crystal, space group, case, theory, remark, net magnetic moment [μB per atom], measured
Fe2Ga8AlIn, "I4/m, tetragonal", -, PBEsol, -, 0.16, -
Fe2Co3, -, "film, in (0001) orientation,, approximately 8 Å thick, {111} in cubic notation, with palladium replacing the outermost cobalt", LDA, -, 1.82, -
MnNi5, -, "film, in (10-10) orientation,, t_film ≈ 7 Å, surface ∥ parent {11-20}_hex, Co replacing the outermost Ni", HSE06, -, 1.68, -
FeGa2Al6, "P-62m, hexagonal", "(10-10) surface, 12.1 Å thick", r2SCAN+SOC, -, 0.14, -
Al2V2O7, C2/c, "(001) surface, 9.7 Å film", HISS, -, 0.18, -
Fe3Sn, P63/mmc, "(10-10) surface, 13.9 Å film", HSE06, -, 2.07, -
MnCu3Al6, "P3m1, trigonal", "(11-20) surface, 4.1 Å thick", HSE12s, -, 0.45, -
K2AuCoO4, "Amm2, orthorhombic", "(010) surface, 8.8 Å thick", r2SCAN+rVV10, -, 0.25, -
Mn2FePtNi4, P-1, -, r2SCAN, doubtful: it relaxed to a cell whose proportions differ from the given one's by over 8%, 1.75, -
GdCuCd, P-62m, "(10-10) surface, 6.4 Å film", PBEsol, -, 2.47, -
UBiTe, "P4/nmm, tetragonal", -, PBEsol+SOC, -, 0.74, "saturation moment per atom = 0.7333 μB (single crystal, along c, 2 K, VSM magnetisation against field)"
Pu2Ni2Sn, "P4/mbm, tetragonal", "(100) surface, 7.0 Å thick", HSE06, not the ground state, 2.11, -